Simulation summary

r2SCAN meta-GGA run on orthorhombic osmium diboride in Pmmn, No. 59 finished: a = 2.882 Å, unit cell dimension b = 4.694 Å, c-axis length = 4.079 Å, theoretical density = 12.75 g cm⁻³, mean nearest-neighbour distance = 1.940 Å; vs expt.: a = 4.684, b = 2.871, c = 4.075 Å (on the paper's own axes), density 12.828 g/cm³ (X-ray)
DFT (PBE) run on Cr₂TeO₆ in P4₂/mnm, No. 136 (remark: not the ground state) finished: a = 4.595 Å, c-axis length = 9.152 Å, theoretical density = 5.630 g cm⁻³, mean nearest-neighbour distance = 1.971 Å, shortest Te–neighbor distance in the first coordination shell = 1.966 Å, d_max from Te to its first coordination shell = 1.979 Å; vs expt.: a = 4.545, c = 8.995 Å (4 K, neutron powder diffraction)
DFT-LDA run on ordered VTa₀.₅Nb₀.₅O₄ in C2/m, No. 12, -3% (100) biaxial strain finished: a = 9.626 Å, unit cell dimension b = 5.700 Å, c-axis length = 4.504 Å, theoretical density = 6.771 g cm⁻³, mean nearest-neighbour distance = 1.937 Å, shortest O–neighbor distance in the first coordination shell = 1.923 Å
DFT (PBE) run on ordered Si₀.₅Ge₀.₅ in P6̄m2, No. 187, under 2 GPa finished: a = 3.918 Å, c-axis length = 12.95 Å, theoretical density = 3.884 g cm⁻³, mean nearest-neighbour distance = 2.402 Å, shortest Si–neighbor distance in the first coordination shell = 2.375 Å, d_max from Si to its first coordination shell = 2.421 Å
DFT (PBE) run on WRuIr₂O₈ in Cmmm, No. 65, +0.5% (010) biaxial strain finished: a = 6.536 Å, unit cell dimension b = 6.625 Å, c-axis length = 6.219 Å, theoretical density = 9.833 g cm⁻³, mean nearest-neighbour distance = 1.970 Å, shortest Ir–neighbor distance in the first coordination shell = 2.015 Å
DFT (PBEsol) run on Pt₃Zn₃As₂ in Pmm2, No. 25 finished: a = 4.727 Å, unit cell dimension b = 5.797 Å, c-axis length = 4.478 Å, theoretical density = 12.60 g cm⁻³, mean nearest-neighbour distance = 2.602 Å
DFT (PBE) run on Ir₂ZnSi₂ in P3̄m1, No. 164, +1.5% (0001) biaxial strain finished: a = 4.068 Å, theoretical density = 11.15 g cm⁻³, mean nearest-neighbour distance = 2.420 Å, shortest Ir–neighbor distance in the first coordination shell = 2.382 Å, d_max from Ir to its first coordination shell = 2.570 Å, perpendicular strain ε⊥ along the (0001) normal = -3.653 %
DFT (PBE) run on hexagonal dinickel phosphide, [0001] axis strained uniaxially by -1.2% finished: a = 5.908 Å, c-axis length = 3.323 Å, theoretical density = 7.357 g cm⁻³, mean nearest-neighbour distance = 2.264 Å, shortest Ni–neighbor distance in the first coordination shell = 2.213 Å, d_max from Ni to its first coordination shell = 2.652 Å; vs expt.: unstrained Ni2P (Ni2P type, P-62m): a = 5.864 Å (298 K, powder XRD); unstrained Ni2P (hexagonal, P-62m): density 7.33 g/cm³ (theoretical density)
DFT (PBE) run on HfSn₂SSe₅, 2D sheet, -0.5% uniaxial strain along the shortest lattice vector finished: a = 3.788 Å, unit cell dimension b = 19.95 Å, mean nearest-neighbour distance = 2.674 Å, vertical distance between the top and bottom atoms = 3.230 Å, shortest Sn–neighbor distance in the first coordination shell = 2.611 Å, d_max from Sn to its first coordination shell = 2.786 Å
DFT (PBE) run on MnFe₂Ni₂ in I4mm, No. 107 finished: a = 2.478 Å, c-axis length = 17.60 Å, theoretical density = 8.726 g cm⁻³, mean nearest-neighbour distance = 2.439 Å, shortest Fe–neighbor distance in the first coordination shell = 2.379 Å, d_max from Fe to its first coordination shell = 2.526 Å
r2SCAN meta-GGA run on ordered Ta₀.₅Nb₀.₅WO₄ in Cmm2, No. 35, -1% (010) biaxial strain finished: a = 6.901 Å, unit cell dimension b = 7.012 Å, c-axis length = 5.633 Å, theoretical density = 9.377 g cm⁻³, mean nearest-neighbour distance = 1.985 Å, shortest O–neighbor distance in the first coordination shell = 1.910 Å
r2SCAN meta-GGA run on hcp metallic silver, +1.5% (112̄0) biaxial strain finished: a = 2.932 Å, theoretical density = 10.16 g cm⁻³, perpendicular strain ε⊥ along the (112̄0) normal = -1.530 %; vs expt.: unstrained Ag (P63/mmc): a = 2.93, c = 4.79 Å (diffraction); unstrained Ag (cubic close-packed, Fm-3m): density 10.5 g/cm³
DFT (PBEsol) run on L11 NiCu in R3̄m, No. 166 finished: a = 2.472 Å, c-axis length = 12.19 Å, theoretical density = 9.438 g cm⁻³, mean nearest-neighbour distance = 2.472 Å
DFT (PBE) run on Hf₂TiSe₆ in Immm, No. 71 finished: a = 4.850 Å, unit cell dimension b = 6.571 Å, c-axis length = 12.80 Å, theoretical density = 7.152 g cm⁻³, mean nearest-neighbour distance = 2.738 Å
DFT (PBEsol) run on Mn₃Ga in Pm, No. 6 finished: a = 4.954 Å, unit cell dimension b = 4.136 Å, c-axis length = 5.198 Å, theoretical density = 8.315 g cm⁻³, mean nearest-neighbour distance = 2.436 Å, lattice angle β of the conventional cell = 118.4 °; vs expt.: Mn3Ga (tetragonal, I4/mmm): density 7184 kg/m³ (300 K, from X-ray cell)
r2SCAN meta-GGA run on ZrTi₂VSi₄ in Pmmm, No. 47, under 3 GPa finished: a = 3.586 Å, unit cell dimension b = 4.293 Å, c-axis length = 7.569 Å, theoretical density = 4.991 g cm⁻³, mean nearest-neighbour distance = 2.570 Å, shortest Si–neighbor distance in the first coordination shell = 2.525 Å
r2SCAN meta-GGA run on lanthanum hexaboride in Pm3̄m, No. 221 finished: a = 4.152 Å, theoretical density = 4.726 g cm⁻³, mean nearest-neighbour distance = 1.859 Å; vs expt.: a = 4.16 Å (CaB6 type (D21)), density 4.71 g/cm³ (cubic)
DFT (PBE) run on MoN in P63/mmc, at 12 GPa finished: a = 2.826 Å, c-axis length = 11.32 Å, theoretical density = 9.329 g cm⁻³, mean nearest-neighbour distance = 2.145 Å, shortest Mo–neighbor distance in the first coordination shell = 2.129 Å, d_max from Mo to its first coordination shell = 2.191 Å; vs expt.: MoN (hexagonal) at ambient pressure: density 9.2 g/cm³ (298 K)
PBE+U run on Rb₂LiFeF₆ in R3̄m, No. 166 finished: a = 5.984 Å, c-axis length = 29.21 Å; vs expt.: a = 5.88, c = 28.79 Å (12L elpasolite, Cs2NaCrF6 type)
DFT (PBEsol) run on BaSrPdO₃ in Imm2, No. 44, under 3 GPa finished: a = 3.648 Å, unit cell dimension b = 3.990 Å, c-axis length = 12.89 Å, theoretical density = 6.712 g cm⁻³, mean nearest-neighbour distance = 2.188 Å
DFT (PBEsol) run on BaSrP4O12 in P2/m finished: a = 4.585 Å, unit cell dimension b = 7.944 Å, c-axis length = 5.652 Å, theoretical density = 4.362 g cm⁻³, mean nearest-neighbour distance = 1.812 Å, lattice angle β of the conventional cell = 90.13 °
DFT (PBEsol) run on TaTiN₂ in P6̄, No. 174, -1.5% (0001) biaxial strain finished: a = 5.035 Å, c-axis length = 5.711 Å, theoretical density = 10.20 g cm⁻³, mean nearest-neighbour distance = 2.039 Å, shortest Ti–neighbor distance in the first coordination shell = 2.088 Å, d_max from Ti to its first coordination shell = 2.105 Å
DFT (PBEsol) run on RuCuAl₂ in P4/mmm, No. 123 finished: a = 3.040 Å, c-axis length = 5.657 Å, theoretical density = 6.943 g cm⁻³, mean nearest-neighbour distance = 2.562 Å
PBE+D3(BJ) run on ordered AsSbSe₀.₅Te₂.₅ in Pm, No. 6, -1% (001) biaxial strain finished: a = 7.051 Å, unit cell dimension b = 4.077 Å, c-axis length = 10.06 Å, theoretical density = 6.549 g cm⁻³, mean nearest-neighbour distance = 2.848 Å, shortest As–neighbor distance in the first coordination shell = 2.602 Å